According to r2SCAN, WAsSe (C2/m) has a formation energy of -0.15 eV/atom.

At the r2SCAN level, Bi2HfWO8 (C2) shows a magnetic moment of 0.00 μB/atom.

At the r2SCAN level, InBAs2 (I-42d) shows an electronic permittivity of 12.42, a lowest optical vibration at Γ of 81 cm⁻¹ and a highest vibration at Γ, with the longitudinal shift of 574 cm⁻¹.

At the r2SCAN level, ScPtCu4 (F-43m) shows a magnetic moment of 0.00 μB/atom.

At the vdW-DF3-opt2 level, iridium oxide (P42/mnm) shows a magnetic moment of 0.00 μB/atom.

At the HSE06 level, LaCuOTe (P4/nmm) shows a theoretical least direct gap of 2.21 eV. Measurements on LaCuOTe (P4/nmm) find a band gap of 2.4 eV (powder, optical measurement).

According to PBEsol, TiWP2 (P63/mmc) has a volume of 14.4 Å³/atom.

At the r2SCAN+rVV10 level, lithium metaphosphate (Cc) shows a density of 2.11 g/cm³, an energy above competing phases of 32 meV/atom and a cohesive energy of 5.20 eV/atom. In the lab, LiPO3 (monoclinic, P2/c) shows a density of 2.461 g/cm³.

At the r2SCAN level, calcium thiocyanate (Pm) shows a volume of 19.1 Å³/atom. As measured, Ca(SCN)2 (C2/c) has a volume of 17.37 Å³/atom (diffraction).

According to HSE06, LiCaAl3N4 (I41/a) has a theoretical least direct gap of 4.56 eV.

At the r2SCAN level, cubic Laves phase ThRu2 shows a formation energy of -0.30 eV/atom. As measured, it has a formation enthalpy of -86.69 kJ/mol (high-temperature direct synthesis calorimetry).

According to rev-vdW-DF2, barium pernitride (P3121) has a volume of 18.1 Å³/atom. When BaN2 (C2/c) is measured, the volume is 18.39 Å³/atom (295 K, diffraction).

According to r2SCAN, LiCdIn (Pmma) has a density of 6.25 g/cm³, an energy above competing phases of 19 meV/atom, a cohesive energy of 1.93 eV/atom and a states at Fermi level of 0.28 per eV per atom.

According to r2SCAN, ScSbO3 (Pnma) has a theoretical least direct gap of 2.72 eV.

At the PBEsol level, Pt5CdSb (P4/mmm) shows a product of λ and the phonons' mean square energy of 34 meV² and a logarithmic mean energy of the phonons that couple of 10.1 meV.

According to r2SCAN, BaPd2Sn2 (P4/nmm) has a magnetic moment of 0.00 μB/atom.

According to r2SCAN, TlNbOCl4 (C2) has an electronic permittivity of 4.27.

According to an independent-particle absorption spectrum (r2SCAN, shifted to HSE06's gap), Ba2UO2Br2F4 (C2/m) (remark: by direct transitions alone, 1.36 eV above the indirect gap) has a photon energy at which absorption reaches 1 per μm of 3.35 eV.

According to Boltzmann equation in r2SCAN, with Si's mass set to 72.6, PtSiS (Pca21) (temperature: 300, mass of: Si, mass: 72.6) has a share of the lattice thermal conductivity that is tunnelling between modes at 300 K by the Boltzmann equation in r2SCAN, with one element's mass changed of 0.0 %, a share of the heat-carrying phonons' scattering that is by four-phonon collisions at 300 K by the Boltzmann equation in r2SCAN, with one element's mass changed of 3 % and a free path beyond which half of the heat is carried at 300 K by the Boltzmann equation in r2SCAN, with one element's mass changed of 173.7 nm.

At the derived from G0W0 from r2SCAN level, cesium germanium triiodide (R3m) shows a theoretical mismatch between the G0W0 gap and 1.7 eV of 0.27 eV.

According to r2SCAN, LiMgSb (P63mc) has a highest vibration at Γ, without the longitudinal shift of 292 cm⁻¹, a frequency of the strongest infrared line of 225 cm⁻¹, a share of the strongest infrared line in the strength of all of 43 %, a strength of the strongest infrared line of 484 km/mol per formula unit and a strength per volume of all the infrared lines of 15.37 km/mol per Å³.

At the r2SCAN+rVV10 level, lead cyanamide (Pnma) shows a volume of 15.5 Å³/atom. Measurements on PbCN2 (Pna21) find a volume of 15.75 Å³/atom (diffraction).

At the Boltzmann equation in PET-MAD, on a structure that the potential relaxed and DFT didn't level, Rb2Se3 (Cmc21) (temperature: 300) shows a mean lattice thermal conductivity at 300 K by the Boltzmann equation in a learned potential of 0.56 W/(m K), a lattice thermal conductivity in its best direction at 300 K by the Boltzmann equation in a learned potential of 0.64 W/(m K), a lattice thermal conductivity in its worst direction at 300 K by the Boltzmann equation in a learned potential of 0.52 W/(m K), a ratio of the best direction's lattice thermal conductivity to the worst's at 300 K by the Boltzmann equation in a learned potential of 1.24, a mean lattice thermal conductivity with one isotope of each element at 300 K by the Boltzmann equation in a learned potential of 0.57 W/(m K) and a mean width of the phonons, as a share of their frequency, at 300 K by the Boltzmann equation in a learned potential of 4.0 %.

According to PBEsol, at 300 K with vibrations, LiAuGa (P63/mmc) has a volume at 300 K with vibrations by PBEsol of 16.09 Å³ per atom.